Crystal; Symmetry; Case; Method; Remark; Result; experimental value
orthorhombic ordered W₁.₅Mo₀.₅Ru; Amm2; under an applied pressure of 8 GPa; PBEsol; -; "lattice constant a 3.835 Å; lattice constant b 3.843 Å; lattice constant c 11.90 Å; density 16.08 g/cm³; mean distance to the nearest neighbour 2.672 Å; shortest distance from Ru to its first shell of neighbours 2.672 Å"; -
rock-salt CsF; Fm3̄m; under an applied pressure of 2 GPa; r2SCAN; -; calculated band gap 6.11 eV; CsF (Fm-3m) at ambient pressure: band gap 9.9 eV
trigonal ReRu; P3̄m1; -; PBE; -; "density of states within about 0.2 eV of the Fermi level 0.794 states/eV per atom; mean Fermi velocity 5.470 10⁵ m/s"; -
rhombohedral ZrRuN₂; R3̄m; [0001]–[11̄00] shear strain: +3.6%; PET-OMat-S (machine-learned potential); without LO-TO splitting; highest zone-center phonon frequency 619 cm⁻¹; -
monoclinic TaNbO₅; P2₁/m; -; HSE06@PBE; -; calculated band gap 4.01 eV; -
tetragonal ordered AlAs₀.₅Sb₀.₅; P4̄m2; under biaxial strain of +3% in the (001) plane; revPBE; -; volume 28.2 Å³ per atom; -
hexagonal ordered W₀.₅Mo₀.₅Se₂; P6̄m2; -; PBE+D3(BJ); -; "lowest optical phonon at the zone centre (negative if imaginary) 28.49 cm⁻¹; mean electronic relative permittivity 13.73; long-wavelength refractive index (mean over directions) 3.705"; -
Co3RuSi4; R3; -; LDA; -; "density of states within about 0.2 eV of the Fermi level 0.730 states/eV per atom; largest spin moment on one atom 0.000 μB"; -
FeCoPt2; I-4m2; on the lattice of FeCoNi2; PBE; -; "mean distance to the nearest neighbour 2.491 Å; mean distance from the Pt site to its 12 nearest neighbours 2.503 Å"; -
Ge3SiO8; C2; -; PBE; -; "shortest distance from O to its first shell of neighbours 1.635 Å; longest distance from O to its first shell of neighbours 1.769 Å"; -
tetragonal Ca₂TiRuO₆; P4/mmm; -; PET-OMat-S (machine-learned potential); -; bulk modulus 174 GPa; -
tetragonal Ba₂HgH₆; I4/mmm; -; AM05; doubtful: it includes the strain energy of another functional's geometry; formation energy -0.27 eV per atom; -
monoclinic In₂GaAl₃N₃As₃; Cm; -; LDA; -; calculated band gap 0.00 eV; -
rhombohedral Hg₂AsBr; R3̄m; -; r2SCAN; -; volume 25.7 Å³ per atom; -
tetragonal ordered Sn₀.₂Si₀.₈C; I4̄m2; under an applied pressure of 10 GPa; PBEsol; -; calculated band gap 1.00 eV; -
Ta₂V₂Se₃STe₄; -; two-dimensional structure, using the Ta₂Nb₂Se₃STe₄ cell parameters; PBEsol; -; "density of states within about 0.2 eV of the Fermi level 0.475 states/eV per atom; spin polarisation near the Fermi level -10.37 %; largest spin moment on one atom 1.269 μB"; -
monoclinic FePdAs₂Se₂; P2₁; [100]–[010] shear strain: +3%; PET-OMAD-S (machine-learned potential); -; "energy relative to the unstrained cell 3.184 meV/atom; shear stress 2.004 GPa"; -
orthorhombic Al₂NP; Ima2; -; r2SCAN; -; formation energy -0.83 eV per atom; -
Cu2InAlO4; C2/m; -1.6% uniaxial strain along [010]; PBEsol; -; calculated band gap 0.98 eV; -
hexagonal HfC; P6₃/mmc; wurtzite starting geometry; PBEsol; -; formation energy -0.71 eV per atom; HfC (Fm-3m): formation enthalpy -226 kJ/mol (298 K)
trigonal TaVN₂; P3m1; under uniaxial strain of -1% in the [0001] direction; r2SCAN; -; mean transverse strain 0.225 %; -
monoclinic MgCdPb₂O₄; Pm; [001]–[010] shear strain: +5.4%; PBE; -; mean electron effective mass 0.60 electron masses; -
rhombohedral Ag₂HN; R3m; -; r2SCAN+rVV10; doubtful: it includes the strain energy of another functional's geometry; formation energy 0.61 eV per atom; -
orthorhombic NbW; Cmmm; using the VW cell parameters; r2SCAN; -; "density of states within about 0.2 eV of the Fermi level 0.460 states/eV per atom; mean Fermi velocity 9.741 10⁵ m/s"; -
orthorhombic Sr₂NiAlO₅; Ima2; -; PBE+U; -; net magnetic moment 0.11 μB per atom; -
trigonal Se; P3₂21; -; PBE+D3; -; "elastic constant C33 87.08 GPa; elastic constant C44 26.29 GPa; Poisson's ratio (Hill average) 0.214"; C33 74.1 GPa, C44 14.9 GPa (hexagonal, single crystal, 300 K), Poisson's ratio 0.27
cubic AlAs; -; under biaxial strain of -0.5% in the (001) plane; GW (G₀W₀@PBE); -; calculated smallest direct gap 2.502 eV; unstrained AlAs (F-43m): smallest direct gap 3.13 eV
antifluorite Li₂Te; Fm3̄m; -; PBE; -; volume 23.1 Å³ per atom; volume 22.93 Å³/atom (diffraction)
rhombohedral ordered Sn₀.₂₅Ge₀.₇₅Te; R3̄m; under biaxial strain of +0.8% in the (101̄0) plane; PBE; -; "energy relative to the unstrained cell 1.080 meV/atom; mean in-plane stress, positive in tension 0.737 GPa"; -
orthorhombic SbB₅P₆; Amm2; using the AlB₅P₆ cell parameters; GFN1-xTB (tight binding); -; density of states within about 0.4 eV of the Fermi level 0.308 states/eV per atom; -
hexagonal RbCdBr₃; P6₃mc; -; r2SCAN; -; calculated band gap 3.43 eV; -
tetragonal PbAl₂HfO₆; P4/mmm; -; r2SCAN+rVV10; -; "elastic constant C13 129.8 GPa; elastic constant C33 371.4 GPa; elastic constant C44 150.6 GPa; Poisson's ratio (Hill average) 0.241; longitudinal speed of sound in a polycrystal 6.758 km/s; transverse speed of sound in a polycrystal 3.947 km/s"; -